PBEsol run on HgCd3Se4 (#38) finished: cell volume per atom = 28 Å³/atom
PET-OMat-S (machine-learned potential) run on BiInO2 (#194) finished: cell volume per atom = 17 Å³/atom
r²SCAN run on Ni2PtCo3Fe2 (#65) finished: cell volume per atom = 12 Å³/atom
MACE-MPA-0 (machine-learned potential) run on Sc3Se (Cmcm) finished: cell volume per atom = 21 Å³/atom
PET-OMAD-S+D3(BJ) (machine-learned potential) run on Y2CI2 (#166) finished: cell volume per atom = 25 Å³/atom
r²SCAN run on CoFe4 (#164) finished: cell volume per atom = 10 Å³/atom
SG4 run on Al6NiCoPt2 (#6) finished: cell volume per atom = 15 Å³/atom
r²SCAN run on Zn4BeTe5 (#82) finished: cell volume per atom = 27 Å³/atom
PBEsol run on pyrite-type FeTe2 finished: cell volume per atom = 20 Å³/atom [expt.: FeTe2 (Pnnm): volume 21.44 Å³/atom (diffraction)]
r²SCAN run on Rh3Zn2Al (Cmmm) finished: cell volume per atom = 13 Å³/atom
PBEsol run on MoW (#227) finished: cell volume per atom = 16 Å³/atom
HSE06 run on In4Cu4Te3SeS4 (#1) finished: cell volume per atom = 25 Å³/atom
PBEsol run on Sr2Ti2Bi2OF2 (I4/mmm) finished: cell volume per atom = 20 Å³/atom
MS2 run on NbTaSr3O8 (#160) finished: cell volume per atom = 16 Å³/atom
MACE-MPA-0 (machine-learned potential) run on TiMgN2 (#166) finished: cell volume per atom = 10 Å³/atom
PBEsol run on fergusonite NbDyO4 finished: cell volume per atom = 12 Å³/atom
LDA run on Pb3Ca2As3O12Br (#176) finished: cell volume per atom = 15 Å³/atom
PBEsol run on Zr3HfTi2GeSi2 (Amm2) finished: cell volume per atom = 18 Å³/atom
r²SCAN run on Ga3Co2RhZr3 (#189) finished: cell volume per atom = 16 Å³/atom
PBEsol run on LaFeSi2 (R-3m) finished: cell volume per atom = 18 Å³/atom
r²SCAN run on Pd2Ca6Ge (#189) finished: cell volume per atom = 28 Å³/atom
PET-MAD-S 1.6 (machine-learned potential) run on Nb6BiSb (Pm-3) finished: cell volume per atom = 19 Å³/atom
r²SCAN run on Li2O (P42/mnm) finished: cell volume per atom = 9 Å³/atom [expt.: Li2O (Fm-3m): volume 8.19 Å³/atom (diffraction)]
HSE06 run on Au6PdCo2 (#12) finished: cell volume per atom = 16 Å³/atom
PBEsol run on Co3AgCu3 (Cm) finished: cell volume per atom = 12 Å³/atom
PBEsol+D3(BJ) run on K2SiP2 (#72) finished: cell volume per atom = 25 Å³/atom
PBEsol run on SnLiBr3 (#161) finished: cell volume per atom = 28 Å³/atom
SevenNet-0 (machine-learned potential) run on Ni8LaCa3 (#160) finished: cell volume per atom = 16 Å³/atom
HSE06+D3 run on As2Se3 (#62) finished: cell volume per atom = 25 Å³/atom [expt.: As2Se3 (P21/c): volume 25.62 Å³/atom (diffraction)]
PBEsol run on YScCS (P63mc) finished: cell volume per atom = 17 Å³/atom
PBEsol run on LaNi2In (R-3m) finished: cell volume per atom = 19 Å³/atom
SG4 run on Ga2MoTa2 (#127) finished: cell volume per atom = 16 Å³/atom